First-principles data

| Crystal | Symmetry | Method | Formation energy [eV/atom] | experimental value |
|---|---|---|---|---|
| zirconium(III) nitride (ZrN) | P6<sub>3</sub>/mmc | r2SCAN meta-GGA | -2.0 | ZrN (Fm-3m): formation enthalpy -365.3 kJ/mol (298 K, NIST-JANAF thermochemical tables) |
| TbPd₂PtB | P4mm | r2SCAN meta-GGA | -0.9 | - |